{"formula": "RbKFe2I8", "sg": "C2/m", "xc": "HSE06", "calculated smallest direct band-gap energy E_g,dir [eV]": 2.23, "calculated electronic band gap E_g with SOC included [eV]": 2.08}
{"formula": "FeI3Br4", "sg": "Imm2", "xc": "HSE06", "calculated smallest direct band-gap energy E_g,dir [eV]": 1.81, "calculated electronic band gap E_g with SOC included [eV]": 1.68}
{"formula": "Zn2AsPO7", "sg": "Cm", "xc": "HSE06", "calculated smallest direct band-gap energy E_g,dir [eV]": 5.17, "calculated electronic band gap E_g with SOC included [eV]": 4.73}
{"formula": "Ca2YNbO6", "sg": "Pc", "xc": "HSE06", "calculated smallest direct band-gap energy E_g,dir [eV]": 5.50, "calculated electronic band gap E_g with SOC included [eV]": 5.39}
{"formula": "KLiReF6", "sg": "P-31c", "xc": "HSE06", "calculated smallest direct band-gap energy E_g,dir [eV]": 5.57}
{"formula": "Cs3Rb3MnCl8", "sg": "R-3m", "xc": "HSE06", "calculated smallest direct band-gap energy E_g,dir [eV]": 4.77}
{"formula": "cobalt(II) fluoride (CoF2)", "sg": "Pnma", "xc": "r²SCAN+U", "calculated smallest direct band-gap energy E_g,dir [eV]": 4.02}
{"formula": "BaBiSe3", "sg": "P212121", "xc": "HSE06", "calculated smallest direct band-gap energy E_g,dir [eV]": 1.52, "calculated electronic band gap E_g with SOC included [eV]": 0.88, "calculated direct band gap with SOC [eV]": 1.19, "lab value": "band gap = 0.9 eV (orthorhombic BaBiSe3 type, powder, 300 K, diffuse reflectance)"}
{"formula": "K3NaPu2O6", "sg": "C2/m", "xc": "HSE06", "calculated smallest direct band-gap energy E_g,dir [eV]": 2.89}
{"formula": "Pr5Ta2O12", "sg": "C2/m", "xc": "HSE06", "remark": "4f levels left out", "calculated smallest direct band-gap energy E_g,dir [eV]": 1.69}
{"formula": "PtS6Cl2", "sg": "P-1", "xc": "HSE06", "calculated smallest direct band-gap energy E_g,dir [eV]": 2.63, "calculated electronic band gap E_g with SOC included [eV]": 2.57, "calculated direct band gap with SOC [eV]": 2.62}
{"formula": "roubaultite (Cu2U3O8(CO3)2(OH)2·4H2O)", "xc": "HSE06", "calculated smallest direct band-gap energy E_g,dir [eV]": 3.92, "calculated electronic band gap E_g with SOC included [eV]": 3.75}
{"formula": "BaAgNiF6", "sg": "C2", "xc": "HSE06", "calculated smallest direct band-gap energy E_g,dir [eV]": 2.40}
{"formula": "SbNSe", "sg": "P21/c", "xc": "HSE06", "calculated smallest direct band-gap energy E_g,dir [eV]": 2.17, "calculated electronic band gap E_g with SOC included [eV]": 1.66, "calculated direct band gap with SOC [eV]": 2.13}
{"formula": "Na4MnTeO6", "sg": "C2", "xc": "HSE06", "calculated smallest direct band-gap energy E_g,dir [eV]": 2.73, "calculated electronic band gap E_g with SOC included [eV]": 2.67}
{"formula": "C16H12N2O6Zn", "sg": "P-1", "xc": "HSE06", "calculated smallest direct band-gap energy E_g,dir [eV]": 3.89, "calculated electronic band gap E_g with SOC included [eV]": 3.77}
{"formula": "Cs2TlBr3", "sg": "C2/m", "xc": "HSE06", "calculated smallest direct band-gap energy E_g,dir [eV]": 4.59, "calculated electronic band gap E_g with SOC included [eV]": 4.32, "calculated direct band gap with SOC [eV]": 4.34}
{"formula": "YAgHfS4", "sg": "Imma", "xc": "HSE06", "calculated smallest direct band-gap energy E_g,dir [eV]": 1.66, "calculated electronic band gap E_g with SOC included [eV]": 1.66, "calculated direct band gap with SOC [eV]": 1.66}
{"formula": "ScCrO3", "sg": "Pnma", "xc": "GW (G₀W₀@r²SCAN)", "calculated smallest direct band-gap energy E_g,dir [eV]": 3.64, "calculated electronic band gap E_g with SOC included [eV]": 3.56, "quasiparticle renormalization factor Z at the VBM": 0.71, "quasiparticle weight at the conduction band minimum": 0.73}
{"formula": "CsTmZnSe3", "sg": "Cmcm", "xc": "r²SCAN+rVV10", "remark": "4f levels left out", "calculated smallest direct band-gap energy E_g,dir [eV]": 2.66}
{"formula": "magnesium indium selenide (MgIn2Se4)", "sg": "I-42m", "xc": "r²SCAN+rVV10", "calculated smallest direct band-gap energy E_g,dir [eV]": 1.53}
{"formula": "CoSbTe3", "sg": "Pnma", "xc": "HSE06", "calculated smallest direct band-gap energy E_g,dir [eV]": 0.61, "calculated electronic band gap E_g with SOC included [eV]": 0.13, "calculated direct band gap with SOC [eV]": 0.51}
{"formula": "Cs2BaCeF8", "sg": "I-4m2", "xc": "HSE06", "calculated smallest direct band-gap energy E_g,dir [eV]": 4.56, "calculated electronic band gap E_g with SOC included [eV]": 4.35, "calculated direct band gap with SOC [eV]": 4.35}
{"formula": "Fr2TaI6", "sg": "I4/mmm", "xc": "HSE06", "calculated smallest direct band-gap energy E_g,dir [eV]": 0.85}
{"formula": "Ag2MgCl6", "sg": "P21/c", "xc": "r²SCAN+rVV10", "calculated smallest direct band-gap energy E_g,dir [eV]": 0.37}
{"formula": "C26H38N2", "sg": "P-1", "xc": "r²SCAN+rVV10", "calculated smallest direct band-gap energy E_g,dir [eV]": 4.04}
{"formula": "C6H4N3Cl", "sg": "P-1", "xc": "HSE06", "calculated smallest direct band-gap energy E_g,dir [eV]": 3.71, "calculated electronic band gap E_g with SOC included [eV]": 3.71}
{"formula": "K2LiTiBr6", "sg": "P21/c", "xc": "r²SCAN+U+rVV10", "calculated smallest direct band-gap energy E_g,dir [eV]": 1.75}
{"formula": "BaYAuTe3", "sg": "Cmcm", "xc": "HSE06", "calculated smallest direct band-gap energy E_g,dir [eV]": 1.49, "calculated electronic band gap E_g with SOC included [eV]": 0.97, "calculated direct band gap with SOC [eV]": 1.28}
{"formula": "Np3CmO8", "sg": "R-3m", "xc": "HSE06", "calculated smallest direct band-gap energy E_g,dir [eV]": 1.69}
{"formula": "Cs2SnI2Br4", "sg": "I4/mmm", "xc": "HSE06", "calculated smallest direct band-gap energy E_g,dir [eV]": 1.55, "calculated electronic band gap E_g with SOC included [eV]": 1.35, "calculated direct band gap with SOC [eV]": 1.35, "lab value": "Cs2SnI2Br4 (alloy, Fm-3m): optical gap = 1.63 eV (film, UV-vis-NIR absorption edge), band gap = 1.63 eV (film, from diffuse reflectance spectra)"}
{"formula": "LiSnO(AsO4)", "sg": "C2/c", "xc": "HSE06", "calculated smallest direct band-gap energy E_g,dir [eV]": 4.27, "calculated electronic band gap E_g with SOC included [eV]": 4.14, "calculated direct band gap with SOC [eV]": 4.27}